* CsSCN (space group Pnma): PBE+D3 isotropic shear modulus 4.14 GPa, isotropic Young's modulus 11.2 GPa, isotropic Poisson's ratio 0.353, elastic constant C11 18.8 GPa, elastic constant C12 6.4 GPa, elastic constant C13 14.4 GPa
* Heusler GeMnRh<sub>2</sub>: DFT (PBE) (remark: in its own antiferromagnetic order) net magnetic moment 0.0 μB/atom; vs measured: saturation moment per atom 1.155 μB (saturation magnetisation)
* scheelite-type lead(II) molybdate: r²SCANh isotropic shear modulus 26.3 GPa, isotropic Young's modulus 70.7 GPa, isotropic Poisson's ratio 0.346, elastic constant C11 114 GPa, elastic constant C12 72.4 GPa, elastic constant C13 55.5 GPa; vs measured: shear modulus 25.05 GPa (298 K, Hill average from single-crystal elastic constants, ultrasonic pulse), Young's modulus 66 GPa, Poisson's ratio 0.342 (298 K, Hill average from single-crystal elastic constants, ultrasonic pulse), C11 108 GPa (wulfenite, single crystal, 298 K), C12 68 GPa (wulfenite, 298 K), C13 53 GPa (wulfenite, 298 K)
* Co3S4 (space group Fd-3m): r²SCAN0 spin moment of Co 2.54 μB
* LiNO3 (space group R-3c): SCAN formation energy -1.0 eV/atom; vs measured: formation enthalpy -483.1 kJ/mol (298 K)
* BGSe (space group Pc, No. 7): r²SCAN+rVV10 lattice constant a 7.648 Å, lattice constant b 6.523 Å, lattice constant c 14.711 Å, cell angle β 121.09 degrees; vs measured: a = 7.625, b = 6.511, c = 14.702 Å (X-ray diffraction, on the paper's own axes)
* AlCa<sub>2</sub>NbO<sub>6</sub> (space group P2<sub>1</sub>/c, No. 14): r²SCAN+rVV10 formation energy -3.3 eV/atom
* gadolinium dicarbide (space group I4/mmm, No. 139): HSEsol volume 14 Å³/atom
* potassium cyanide (space group Pmmn, No. 59): r²SCAN0 bulk modulus 18 GPa; vs measured: KCN (NaCl type, Fm-3m): bulk modulus 14.3 GPa
* lithium tetrahydroborate (space group Pnma, No. 62): LAK volume 9 Å³/atom
* marcasite-type osmium diphosphide: optB86b-vdW formation energy -0.5 eV/atom; vs measured: formation enthalpy -31.5 kcal/mol (298 K)
* α-MnAs (space group P63/mmc): optB88-vdW lattice constant a 3.661 Å, lattice constant c 5.510 Å; vs measured: a = 3.724, c = 5.706 Å (α, NiAs type)